With r2SCAN+SOC, we obtain for ZrPd3 [I4/mmm] a formation energy of -0.80 eV atom⁻¹. Experimentally, ZrPd3 (P63/mmc) has a formation enthalpy of -337.6 kJ/mol (powder, direct synthesis calorimetry). With PBEsol, we obtain for SrNiLiGa [R3m] a formation energy of -0.26 eV atom⁻¹. With PBEsol, we obtain for Mn5Al3 [Im-3m] a formation energy of -0.13 eV atom⁻¹. Calculations on IrRhSn4 [P4/mmm] with PET-OMat-S (machine-learned potential) yield a formation energy of -0.36 eV atom⁻¹. With PBEsol, we obtain for BiAlO3 [Cm] a formation energy of -2.15 eV atom⁻¹. Calculations on Ru3Zn2Si [Cmmm] with HSE06 yield a formation energy of -0.26 eV atom⁻¹. Calculations on Y2In3Al3 [Pmmm] with r2SCAN+SOC yield a formation energy of -0.45 eV atom⁻¹. Calculations on Lu2Zr2O7 [C2/m] with optB86b-vdW (remark: doubtful: it includes the strain energy of another functional's geometry) yield a formation energy of -3.61 eV atom⁻¹. With PET-OMAD-S (machine-learned potential), we obtain for Zn4SSeTe2 [I-42m] a formation energy of -0.54 eV atom⁻¹. With HSE06, we obtain for Li5CuO4 [C2/m] a formation energy of -1.60 eV atom⁻¹. With GAM, we obtain for Be2GePbP4 [I-4] a formation energy of 0.20 eV atom⁻¹. With SevenNet-l3i5+D3(BJ) (machine-learned potential), we obtain for CsAuO2 [C2/m] a formation energy of -0.70 eV atom⁻¹. With vdW-DF3-opt2, we obtain for NbAl3 [P63/mmc] a formation energy of -0.23 eV atom⁻¹. In experiments on NbAl3 (I4/mmm), the formation enthalpy is -28.4 kcal/mol (298 K). Calculations on Ga7P2As4Sb [R3m] with SG4 (remark: doubtful: it includes the strain energy of another functional's geometry) yield a formation energy of -0.24 eV atom⁻¹. Calculations on In5N3As2 [C2] with PBEsol yield a formation energy of 0.04 eV atom⁻¹. Calculations on CaHgF4 [P4/mmm] (SL with (m, n) = (1, 1)) with RPA@r2SCAN yield a formation energy of -2.84 eV atom⁻¹.